Q: What does r²SCAN give for the Sn_Al defect in lanthanum scandium aluminum oxide (LaScAl2O6) (Imm2) (1 in 8)?
A: The unit cell dimension a is 5.367 Å, the b lattice parameter is 7.465 Å, the c is 5.289 Å, the ⟨d⟩ from the doped site to its 6 NNs is 2.025 Å and the change in cell volume per atom is 3.215 %.

Task: estimate the PBE result for the Cl_S defect (site 2 of 3) in 6H-zinc sulphide (16.7% Cl) (remark: doubtful).
Answer: net magnetic moment of the simulation cell (spin only) 0.223 μ_B and max. atomic spin moment ms 0.046 μ_B

Task: estimate the PBEsol result for the (110) facet of Co-Ag-Al compound CoAgAl2 (P4/mmm) (6.0 Å film).
Answer: magnetization M 0.11 μ_B/atom

Q: What does PBE give for the (101) facet of strontium nickel arsenide (SrNi2As2) (I4/mmm) (7.7 Å film)?
A: The specific surface energy is 0.67 J/m².

Q: What does LDA give for tantalum niobium nitride (TaNb3N4) (P-6m2)?
A: The formation enthalpy is -1.55 eV atom⁻¹.

In experiments on ZnTe (P63mc), the band gap is 2.3 eV (nanostructure, micro-photoluminescence of single nanowires at room temperature).
Q: What does PBE0@PBE give for the (10-10) surface of wurtzite ZnTe (P63mc) (15.1 Å film)?
A: The calculated lowest direct bandgap is 2.981 eV.

Task: estimate the vdW-DF-cx result for GeScSbSe4 (R3m).
Answer: cell volume per atom 24.6 Å3/atom

Q: What does PBE give for the (11-20) facet of MgZrO3 (magnesium zirconate) (R3c) (5.3 Å film)?
A: The specific surface energy is 0.97 J/m².

Task: estimate the SevenNet-l3i5 (machine-learned potential) result for the N_O defect (next to 1 Si and 2 Sn) in Sn3SiO8 (Cmmm) (1 in 16).
Answer: energy of substitution 4.62 eV

Task: estimate the PBE result for a (001) film of Co (cobalt) (about 9 Å thick, with Ru for the outermost Co).
Answer: magnetization M 0.89 μ_B/atom

Q: What does MACE-MPA-0 (machine-learned potential) give for the (001) facet of MnP-type chromium monophosphide (Pnma) (5.9 Å film)?
A: The specific surface energy is 1.94 J/m².

Task: estimate the PBEsol result for the Bi_Ge defect (next to 1 Ge and 3 Sn) in tin germanide (SnGe3) (R3m) (1 in 21).
Answer: unit cell dimension a 4.214 Å, c 20.72 Å, ⟨d⟩ from the doped site to its 4 NNs 2.822 Å and change in cell volume per atom 3.073 %